Task: estimate the r2SCAN meta-GGA result for Na2TiGe2O7 [P-1].
Answer: density 3.92 g/cm3 and E_coh per atom 5.14 eV per atom

Task: estimate the r2SCAN meta-GGA result for CaY3Co2N6 [Cm].
Answer: mean atomic volume 12.6 Å^3/atom

Q: What does r2SCAN meta-GGA give for Cs5CuBi2 [R-3m]?
A: The density is 5.07 g/cm3, the decomposition energy ΔEd (compound minus competing phases) is 20 meV per atom and the E_coh per atom is 1.91 eV per atom.

Q: What does r2SCAN meta-GGA give for Sr2CuCoO4 [P4_2/mcm]?
A: The mean atomic volume is 13.7 Å^3/atom.

Q: What does r2SCAN meta-GGA give for RbFe2P2 [I4/mmm]?
A: The density is 4.16 g/cm3 and the E_coh per atom is 3.85 eV per atom.

Q: What does HSE06 hybrid DFT give for Cd3V2O8 [P-1]?
A: The calculated energy gap is 4.07 eV.

Q: What does a study of an altermagnet's splitting in HSE06 (with r²SCAN's k-mesh correction) give for NaBiCu2O4 [Cmcm]?
A: The average altermagnetic spin splitting (HSE06) is 0.042 eV.

Q: What does HSE06 hybrid DFT give for TlGaF6 [R-3]?
A: The calculated energy gap is 5.00 eV.

Q: What does DFT (PBE) give for Eu2GdGaS5 [P-1]?
A: The density is 5.22 g/cm3, the decomposition energy ΔEd (compound minus competing phases) is 37 meV per atom, the E_coh per atom is 4.55 eV per atom and the Fermi-level density of states is 0.21 per eV per atom.

Q: What does r²SCAN+U give for RbCoF4 [P4/mbm]?
A: The density is 4.06 g/cm3 and the decomposition energy ΔEd (compound minus competing phases) is 13 meV per atom.

Task: estimate the r2SCAN meta-GGA result for Cs2OsCdH6 [Fm-3m].
Answer: density 4.94 g/cm3, decomposition energy ΔEd (compound minus competing phases) 273 meV per atom, E_coh per atom 2.42 eV per atom and Fermi-level density of states 0.07 per eV per atom

Task: estimate the r2SCAN meta-GGA result for Ba2YBiO6 [R-3].
Answer: mean atomic volume 15.9 Å^3/atom
Experimentally, Ba2YBiO6 (Fm-3m) has a volume of 15.73 Å³/atom (diffraction).

Task: estimate the r2SCAN meta-GGA result for Zn2GaAlTe4 [Ama2].
Answer: formation energy from the elements -0.38 eV per atom

Q: What does r2SCAN meta-GGA give for NaUN2 [R-3m]?
A: The formation energy from the elements is -1.27 eV per atom.

Task: estimate the r2SCAN meta-GGA result for Ag2Se [Cmcm] (without spin polarization).
Answer: calculated minimum vertical gap between the valence and conduction bands 0.93 eV
Measurements on Ag2Se (orthorhombic, P212121) find a band gap of 0.15 eV.

Task: estimate the r2SCAN meta-GGA result for FeNi2Pt [I-4m2].
Answer: μ₀H_A (r²SCAN) 5.2 T, r²SCAN magnetic hardness parameter 1.49, magnetic energy product limit calculated with r²SCAN 275 kJ/m³ and μ_0M (r2SCAN) 1.18 T

Task: estimate the r²SCAN+rVV10 result for Rb2FeI4 [P21].
Answer: formation energy from the elements -1.13 eV per atom

Q: What does LAK give for K4ZnP2 [R-3m]?
A: The formation energy from the elements is -0.56 eV per atom.

Q: What does r2SCAN meta-GGA give for CuNi3O4 [C2/m]?
A: The total magnetic moment per atom is 0.00 μ_B/atom.

Q: What does r2SCAN meta-GGA give for FeTiO3 [R3c]?
A: The calculated energy gap is 0.69 eV.

Task: estimate the GW (G0W0 from r²SCAN) result for beta-Ga2Se3 [Cc].
Answer: calculated energy gap 2.48 eV
In experiments on Ga2Se3 (Cc), the band gap is 1.98 eV (β, 300 K, indirect, optical absorption).

Q: What does HSE06 with spin-orbit coupling give for Li4MgSn2S7 [Cc]?
A: The calculated energy gap is 3.44 eV.

Task: estimate the r2SCAN meta-GGA result for ScRh3C [Pm-3m].
Answer: total magnetic moment per atom 0.00 μ_B/atom

Task: estimate the r2SCAN meta-GGA result for Li2HfVO4 [P-1].
Answer: mean atomic volume 9.6 Å^3/atom

Task: estimate the r2SCAN meta-GGA result for AgBa2ScO4 [P4/mmm].
Answer: formation energy from the elements -2.71 eV per atom

Q: What does r²SCAN+U give for YBi3Fe4O12 [Pm]?
A: The total magnetic moment per atom is 0.00 μ_B/atom.

Q: What does r²SCAN+rVV10 give for Cs2NaLiBr4 [P4/mmm]?
A: The total magnetic moment per atom is 0.00 μ_B/atom.

Q: What does DFT (PBE) give for MgHf2Pd2 [P4/mbm]?
A: The density is 10.22 g/cm3, the decomposition energy ΔEd (compound minus competing phases) is 44 meV per atom, the E_coh per atom is 4.90 eV per atom and the Fermi-level density of states is 0.66 per eV per atom.

Task: estimate the an optimally tuned hybrid (PBE-based, with a spin-orbit correction) result for MgZn3Se4 [Pmn21].
Answer: calculated direct–fundamental bandgap difference (optimally tuned hybrid functional) 0.00 eV

Task: estimate the r²SCAN+rVV10 result for Ni(NH3)2I2 [P2/m].
Answer: maximum on-site magnetic moment 1.47 Bohr magnetons, μ_0M_s 0.00 T and energy advantage of parallel spin alignment over the best alternative arrangement -8 meV per magnetic atom

Q: What does r²SCAN+rVV10 give for Pb2AlCl7 [P31m]?
A: The mean atomic volume is 29.9 Å^3/atom.

Task: estimate the r2SCAN meta-GGA result for Cs3In8Pb [I-4m2].
Answer: formation energy from the elements -0.23 eV per atom